1. Fe2Co2Al7 (C2/m): MACE-MPA-0 (machine-learned potential) enthalpy of formation -0.39 eV per atom
2. BaAu2Si (P6_3/mmc): r²SCAN K0 66 GPa
3. Se (R-3m), at 8 GPa: SCAN+rVV10 atomic volume 21.4 Å^3/atom [measured: Se (P21/c) at ambient pressure: volume = 28.47 Å³/atom (173 K, diffraction)]
4. MgPdGa (I4mm): PET-OMat-S (machine-learned potential) atomic volume 16.4 Å^3/atom
5. C10H2Cl2O2S2 (P21/c), at 4 GPa: r²SCAN+D4 computed E_gap 0.46 eV
6. Ta6VCrMn8 (I4/mmm): HSE12 atomic volume 13.4 Å^3/atom
7. MoFe3 (Pmmn): SevenNet-0 (machine-learned potential) atomic volume 12.0 Å^3/atom
8. FeIrPt6 (I4/mmm): PET-OMat-S (machine-learned potential) C44 91.04 GPa, Poisson's ratio (Voigt–Reuss–Hill average) 0.292, polycrystalline P-wave velocity 3.773 km/s, polycrystalline transverse sound velocity 2.045 km/s, Debye temperature derived from elastic moduli 275.0 K
9. Ge4SeTe3 (Pmc21): rev-vdW-DF2 (remark: doubtful) electron effective mass m* 0.27 m0
10. CsNa2TaSe3O (Cm), at 3 GPa: evGW0@r²SCAN computed smallest direct gap 4.835 eV
11. CS2 (Cmce), at 1 GPa: LDA atomic volume 20.0 Å^3/atom
12. PbZnTe2 (R3m): evGW0@r²SCAN computed smallest direct gap 1.507 eV
13. BaAgGa3 (I4mm), +2.25% shear strain between [001] and [100]: AM05 electronic DOS in a window of about ±0.2 eV centered on the Fermi energy 0.416 states/eV per atom
14. zinc-blende MnTe, +1.5% biaxial strain in the (111) plane, other dimensions held: GGA-PBEsol mean nearest-neighbor separation 2.726 angstrom, shortest center-to-vertex distance in the Te coordination polyhedron 2.726 angstrom, maximum first-shell bond length around tellurium 2.731 angstrom
15. V2W5 (C2/m): r²SCAN electronic DOS in a window of about ±0.2 eV centered on the Fermi energy 0.418 states/eV per atom
16. C14H20MnN2S10 (P-1): mTASK (remark: doubtful) electron effective mass m* 3.67 m0